According to Stillinger-Weber (force field), ordered Cd0.25Zn0.375Hg0.375S0.75Se0.25 [P1, #1] has a polycrystalline shear modulus in the Voigt-Reuss-Hill approximation of 28.90 GPa, a Hill-averaged Young's modulus of 75.95 GPa, a highest zone-center phonon frequency of the computed cell of 422.2 1/cm, an alloy formation enthalpy from the Cm parent compounds CdZn3S3Se and CdHg3S3Se of 5.237 meV/atom, a Poisson's ratio νH in the Hill approximation of 0.314 and a longitudinal wave velocity of the polycrystalline aggregate of 4.212 km s⁻¹.
At the MACE-MPA-0 (machine-learned potential) level, Rb4PtAsP [C2/m] shows a polycrystalline shear modulus in the Voigt-Reuss-Hill approximation of 5.18 GPa, a Hill-averaged Young's modulus of 13.91 GPa, a highest zone-center phonon frequency of the computed cell of 352.9 1/cm, an alloy formation enthalpy from the R-3m parent compounds Rb4PtAs2 and Rb4PtP2 of -0.268 meV/atom, a Poisson's ratio νH in the Hill approximation of 0.344 and a longitudinal wave velocity of the polycrystalline aggregate of 2.396 km s⁻¹.
At the MACE-MPA-0 (machine-learned potential) level, SrPt2GaAl [I-4m2] shows a polycrystalline shear modulus in the Voigt-Reuss-Hill approximation of 26.28 GPa, a Hill-averaged Young's modulus of 71.15 GPa, a single-crystal elastic constant C11 of 109.5 GPa, a single-crystal elastic constant C12 of 53.67 GPa, a single-crystal elastic constant C13 of 73.44 GPa and a single-crystal elastic constant C33 of 116.8 GPa.
According to PET-OMat-S (machine-learned potential), SnAu3Ag2 [C2, #5] has a polycrystalline shear modulus in the Voigt-Reuss-Hill approximation of 13.45 GPa, a Hill-averaged Young's modulus of 38.65 GPa, a highest zone-center phonon frequency of the computed cell of 138.9 1/cm, an alloy formation enthalpy from the C2/m parent compounds Ag5Sn and Au5Sn of -38.71 meV/atom, a Poisson's ratio νH in the Hill approximation of 0.437 and a longitudinal wave velocity of the polycrystalline aggregate of 2.968 km s⁻¹.
According to MACE-MPA-0 (machine-learned potential), Zr5NO2 [C2/c, #15] has a polycrystalline shear modulus in the Voigt-Reuss-Hill approximation of 86.73 GPa, a Hill-averaged Young's modulus of 224.5 GPa, a Poisson's ratio νH in the Hill approximation of 0.294, a longitudinal wave velocity of the polycrystalline aggregate of 6.593 km s⁻¹, an aggregate shear-wave velocity VS of 3.561 km s⁻¹ and a ΘD (elastic) of 477.3 K.
According to MACE-MPA-0 (machine-learned potential), SnTi3C [Pm-3m, #221] has a polycrystalline shear modulus in the Voigt-Reuss-Hill approximation of 69.86 GPa, a Hill-averaged Young's modulus of 178.8 GPa, a single-crystal elastic constant C11 of 235.7 GPa, a single-crystal elastic constant C12 of 85.39 GPa, a single-crystal elastic constant C44 of 66.53 GPa and a Poisson's ratio νH in the Hill approximation of 0.280.
According to HSE06, Cs2Cu2Cd2Se3S [Cm] has a polycrystalline shear modulus in the Voigt-Reuss-Hill approximation of 6.00 GPa, a Hill-averaged Young's modulus of 16.16 GPa, a Poisson's ratio νH in the Hill approximation of 0.347, a longitudinal wave velocity of the polycrystalline aggregate of 2.294 km s⁻¹, an aggregate shear-wave velocity VS of 1.110 km s⁻¹ and a ΘD (elastic) of 119.2 K.
According to PET-MAD-S 1.6 (machine-learned potential), Nb2PtGa3 [P63/mmc] has a polycrystalline shear modulus in the Voigt-Reuss-Hill approximation of 79.32 GPa, a Hill-averaged Young's modulus of 205.1 GPa, a single-crystal elastic constant C11 of 262.3 GPa, a single-crystal elastic constant C12 of 99.81 GPa, a single-crystal elastic constant C13 of 103.9 GPa and a single-crystal elastic constant C33 of 362.5 GPa.
According to MACE-MPA-0+D3(BJ) (machine-learned potential), ordered Mg0.4Cd0.6S0.4Se0.6 [Cm, #8] has a polycrystalline shear modulus in the Voigt-Reuss-Hill approximation of 13.46 GPa, a Hill-averaged Young's modulus of 37.03 GPa, a Poisson's ratio νH in the Hill approximation of 0.376, a longitudinal wave velocity of the polycrystalline aggregate of 3.939 km s⁻¹, an aggregate shear-wave velocity VS of 1.759 km s⁻¹ and a ΘD (elastic) of 198.9 K.
At the LDA level, chalcopyrite ZnGeP2 shows a polycrystalline shear modulus in the Voigt-Reuss-Hill approximation of 55.47 GPa, a Hill-averaged Young's modulus of 137.7 GPa, a single-crystal elastic constant C11 of 140.5 GPa, a single-crystal elastic constant C12 of 62.35 GPa, a single-crystal elastic constant C13 of 63.37 GPa and a single-crystal elastic constant C33 of 139.3 GPa.
According to MACE-MPA-0 (machine-learned potential), PbSnSi6C4Ge4 [Amm2, #38] (remark: doubtful: it relaxed to a cell whose proportions differ from the given one's by over 8%) has a polycrystalline shear modulus in the Voigt-Reuss-Hill approximation of 22.56 GPa, a Hill-averaged Young's modulus of 61.79 GPa, a highest zone-center phonon frequency of the computed cell of 628.1 1/cm, an alloy formation enthalpy from the Fmm2 parent compounds SnSi3C2Ge2 and PbSi3C2Ge2 of 4.097 meV/atom, a Poisson's ratio νH in the Hill approximation of 0.369 and a longitudinal wave velocity of the polycrystalline aggregate of 4.633 km s⁻¹.
According to PET-MAD-S 1.6 (machine-learned potential), Ir9Ti2Sc [P4/mmm, #123] has a polycrystalline shear modulus in the Voigt-Reuss-Hill approximation of 154.8 GPa, a Hill-averaged Young's modulus of 384.6 GPa, a single-crystal elastic constant C11 of 389.9 GPa, a single-crystal elastic constant C12 of 183.6 GPa, a single-crystal elastic constant C13 of 179.6 GPa and a single-crystal elastic constant C33 of 376.6 GPa.
At the SevenNet-0 (machine-learned potential) level, KICl2 [P6_3/mmc, #194] (remark: doubtful: it relaxed to a cell whose proportions differ from the given one's by over 8%) shows a polycrystalline shear modulus in the Voigt-Reuss-Hill approximation of 1.24 GPa, a Hill-averaged Young's modulus of 3.58 GPa, a single-crystal elastic constant C11 of 10.38 GPa, a single-crystal elastic constant C12 of 7.77 GPa, a single-crystal elastic constant C13 of 12.11 GPa and a single-crystal elastic constant C33 of 26.76 GPa.
According to PBEsol, InTe [Pnnm, #58] has a polycrystalline shear modulus in the Voigt-Reuss-Hill approximation of 23.36 GPa, a Hill-averaged Young's modulus of 60.48 GPa, a Poisson's ratio νH in the Hill approximation of 0.295, a longitudinal wave velocity of the polycrystalline aggregate of 3.402 km s⁻¹, an aggregate shear-wave velocity VS of 1.836 km s⁻¹ and a ΘD (elastic) of 198.5 K. In the lab, InTe (I4/mcm) shows a Debye temperature of 169 K (single crystal, calorimetric, T^3 term of the specific heat).
At the PET-MAD-S 1.6 (machine-learned potential) level, CaPtAl2 [R3m] shows a polycrystalline shear modulus in the Voigt-Reuss-Hill approximation of 39.65 GPa, a Hill-averaged Young's modulus of 99.80 GPa, a single-crystal elastic constant C11 of 159.5 GPa, a single-crystal elastic constant C12 of 61.82 GPa, a single-crystal elastic constant C13 of 29.27 GPa and a single-crystal elastic constant C33 of 93.51 GPa.
At the PET-OMat-S (machine-learned potential) level, CaFeNiSi2 [I-4m2] shows a polycrystalline shear modulus in the Voigt-Reuss-Hill approximation of 73.99 GPa, a Hill-averaged Young's modulus of 181.0 GPa, a single-crystal elastic constant C11 of 203.7 GPa, a single-crystal elastic constant C12 of 55.19 GPa, a single-crystal elastic constant C13 of 71.88 GPa and a single-crystal elastic constant C33 of 175.7 GPa.
At the PET-MAD-S 1.6 (machine-learned potential) level, ScIr2Ga4 [R-3m] shows a polycrystalline shear modulus in the Voigt-Reuss-Hill approximation of 37.06 GPa, a Hill-averaged Young's modulus of 101.7 GPa, a single-crystal elastic constant C11 of 217.5 GPa, a single-crystal elastic constant C12 of 129.9 GPa, a single-crystal elastic constant C13 of 74.76 GPa and a single-crystal elastic constant C33 of 204.8 GPa.
At the Hartree-Fock level, Pb4Zr3TiO12 [Cm] shows a polycrystalline shear modulus in the Voigt-Reuss-Hill approximation of 67.00 GPa, a Hill-averaged Young's modulus of 171.0 GPa and a Poisson's ratio νH in the Hill approximation of 0.276.
According to SevenNet-l3i5+D3(BJ) (machine-learned potential), Gd3YSc4O12 [Pm] has a polycrystalline shear modulus in the Voigt-Reuss-Hill approximation of 75.52 GPa, a Hill-averaged Young's modulus of 196.5 GPa, a highest zone-center phonon frequency of the computed cell of 652.7 1/cm, an alloy formation enthalpy from the Pnma parent compounds GdScO3 and YScO3 of 0.224 meV/atom, a Poisson's ratio νH in the Hill approximation of 0.301 and a longitudinal wave velocity of the polycrystalline aggregate of 6.532 km s⁻¹.
At the PET-MAD-S 1.6 (machine-learned potential) level, SrZn2F6 [P-31m] shows a polycrystalline shear modulus in the Voigt-Reuss-Hill approximation of 27.01 GPa, a Hill-averaged Young's modulus of 72.26 GPa, a single-crystal elastic constant C11 of 115.3 GPa, a single-crystal elastic constant C12 of 64.31 GPa, a single-crystal elastic constant C13 of 58.17 GPa and a single-crystal elastic constant C33 of 86.17 GPa.
According to PET-MAD-S 1.6 (machine-learned potential), ZnCdBeTe3 [P3m1, #156] has a polycrystalline shear modulus in the Voigt-Reuss-Hill approximation of 21.68 GPa, a Hill-averaged Young's modulus of 56.07 GPa, a single-crystal elastic constant C11 of 74.04 GPa, a single-crystal elastic constant C12 of 28.59 GPa, a single-crystal elastic constant C13 of 27.06 GPa and a single-crystal elastic constant C33 of 95.59 GPa.
According to SevenNet-l3i5 (machine-learned potential), ordered Cs0.5K0.5O4Br [R-3m, #166] has a polycrystalline shear modulus in the Voigt-Reuss-Hill approximation of 3.39 GPa, a Hill-averaged Young's modulus of 9.33 GPa, a single-crystal elastic constant C11 of 19.65 GPa, a single-crystal elastic constant C12 of 9.52 GPa, a single-crystal elastic constant C13 of 9.85 GPa and a single-crystal elastic constant C33 of 15.68 GPa.
At the PBEsol level, GaAgS2O8 [C2/m, #12] shows a polycrystalline shear modulus in the Voigt-Reuss-Hill approximation of 22.53 GPa, a Hill-averaged Young's modulus of 58.05 GPa, a Poisson's ratio νH in the Hill approximation of 0.288, a longitudinal wave velocity of the polycrystalline aggregate of 4.301 km s⁻¹, an aggregate shear-wave velocity VS of 2.347 km s⁻¹ and a ΘD (elastic) of 335.7 K.
At the MACE-MPA-0 (machine-learned potential) level, Co4Nb3TiSi4 [Pm, #6] shows a polycrystalline shear modulus in the Voigt-Reuss-Hill approximation of 55.06 GPa, a Hill-averaged Young's modulus of 147.2 GPa, a highest zone-center phonon frequency of the computed cell of 315.5 1/cm, an alloy formation enthalpy from the R-3m parent compounds NbCoSi and TiCoSi of 10.39 meV/atom, a Poisson's ratio νH in the Hill approximation of 0.337 and a longitudinal wave velocity of the polycrystalline aggregate of 5.982 km s⁻¹.